formula & space group & measured & theory & V/N [Å³ per atom] \\
\hline
thallium lutetium silver selenide TlLu$_2$AgSe$_4$ & No. 166 & - & r2SCAN+rVV10 & 25.2 \\
SiS$_2$ & No. 92 & SiS2 (I-42d): volume 21.34 Å³/atom (diffraction) & rev-vdW-DF2 & 21.5 \\